{"formula": "In2O3", "sg": "C2/m", "xc": "DFT (PBEsol)", "volume [Å³/atom]": 13, "observed": "In2O3 (R-3c): volume = 12.61 Å³/atom (diffraction)"}
{"formula": "CsIrTe2", "sg": "R-3m", "xc": "r2SCAN meta-GGA", "volume [Å³/atom]": 31}
{"formula": "ordered Hg0.5Zn0.5Te", "sg": "P-4m2", "xc": "WC", "volume [Å³/atom]": 32}
{"formula": "F6In2RbY", "sg": "R3", "xc": "DFT-LDA", "remark": "doubtful: it relaxed to a cell whose proportions differ from the given one's by over 8%", "volume [Å³/atom]": 18}
{"formula": "fluorite-type PtSn2", "sg": "Fm-3m", "case": "-2.4% isotropic strain within the (110) plane", "xc": "optB88-vdW", "volume [Å³/atom]": 24, "observed": "unstrained PtSn2 (Fm-3m): volume = 22.19 Å³/atom (diffraction)"}
{"formula": "In2Li2Se3Te", "sg": "C2", "xc": "DFT (PBEsol)", "volume [Å³/atom]": 27}
{"formula": "Cu2HfRb2S4", "sg": "C222", "case": "under uniaxial strain of +1.5% in the [001] direction", "xc": "r2SCAN meta-GGA", "volume [Å³/atom]": 24}
{"formula": "In2S", "sg": "Cmcm", "xc": "r²SCAN+D4+SOC", "volume [Å³/atom]": 24}
{"formula": "NOTa", "sg": "I4_1md", "case": "+0.75% isotropic strain within the (001) plane", "xc": "PET-OMAD-S (machine-learned potential)", "volume [Å³/atom]": 13, "observed": "unstrained NOTa (P21/c): volume = 10.76 Å³/atom (diffraction)"}
{"formula": "KLi2Bi", "sg": "Pmmn", "xc": "MACE-MPA-0+D3(BJ) (machine-learned potential)", "volume [Å³/atom]": 27}
{"formula": "NbPt4W3", "sg": "I4/mmm", "xc": "HSE12", "volume [Å³/atom]": 15}
{"formula": "B3CsS5", "sg": "P1", "xc": "r²SCAN+SOC", "volume [Å³/atom]": 24}